1. hcp Co, [0001] axis strained uniaxially by +1%: PBEsol D(E) averaged from about 0.2 eV below to about 0.2 eV above E$_F$ 0.861 states/eV per atom, avg. Fermi velocity v$_F$ 3.750 10⁵ m/s, spin polarisation near the Fermi level -62.84 %, largest local magnetic moment (spin contribution) 1.582 Bohr magnetons, energy relative to the unstrained structure 1.260 meV per atom, longitudinal stress in uniaxial tension (+) or compression (−) 3.945 GPa; vs measured: unstrained Co (P63/mmc): ordered moment = 1.71 μB (powder, for Co)
2. MgCNi3 [Pm-3m]: PBEsol D(E) averaged from about 0.2 eV below to about 0.2 eV above E$_F$ 0.855 states/eV per atom
3. orthorhombic TaVWN$_3$ [Amm2, orthorhombic], under 6 GPa pressure: LAK D(E) averaged from about 0.2 eV below to about 0.2 eV above E$_F$ 0.411 states/eV per atom
4. orthorhombic Y$_2$PICl$_2$ [Pmmm, orthorhombic]: PBE D(E) averaged from about 0.2 eV below to about 0.2 eV above E$_F$ 0.231 states/eV per atom
5. cubic YCd$_3$ [Fm-3m, cubic]: WC D(E) averaged from about 0.2 eV below to about 0.2 eV above E$_F$ 0.317 states/eV per atom, avg. Fermi velocity v$_F$ 8.479 10⁵ m/s
6. Fe7Ni [C2/m], -1% biaxial strain in the (001) plane: PBE D(E) averaged from about 0.2 eV below to about 0.2 eV above E$_F$ 0.983 states/eV per atom, spin polarisation near the Fermi level 10.26 %, largest local magnetic moment (spin contribution) 2.237 Bohr magnetons
7. hexagonal ScV$_2$N$_2$Br [P-6m2, hexagonal], [1-100] axis strained uniaxially by +1.5%: PBEsol D(E) averaged from about 0.2 eV below to about 0.2 eV above E$_F$ 0.703 states/eV per atom, energy relative to the unstrained structure 2.237 meV per atom, longitudinal stress in uniaxial tension (+) or compression (−) 3.757 GPa
8. orthorhombic AuCuSn$_2$ [Pmma, orthorhombic], [010] axis strained uniaxially by +3%: PBE+rVV10L D(E) averaged from about 0.2 eV below to about 0.2 eV above E$_F$ 0.372 states/eV per atom
9. rhombohedral Nb$_5$C$_2$N$_3$ [R-3m, rhombohedral], under 8 GPa pressure: LDA D(E) averaged from about 0.2 eV below to about 0.2 eV above E$_F$ 0.426 states/eV per atom
10. orthorhombic HfVO$_4$ [Cmmm, orthorhombic]: BLYP D(E) averaged from about 0.2 eV below to about 0.2 eV above E$_F$ 0.445 states/eV per atom, spin polarisation near the Fermi level 100 %, largest local magnetic moment (spin contribution) 1.040 Bohr magnetons
11. ZrW2VSi4 [Pm]: AM05 D(E) averaged from about 0.2 eV below to about 0.2 eV above E$_F$ 0.709 states/eV per atom, spin polarisation near the Fermi level -7.32 %, largest local magnetic moment (spin contribution) 0.377 Bohr magnetons
12. monoclinic ZrTaNbSi$_6$ [P2, monoclinic]: r2SCAN+rVV10 D(E) averaged from about 0.2 eV below to about 0.2 eV above E$_F$ 0.209 states/eV per atom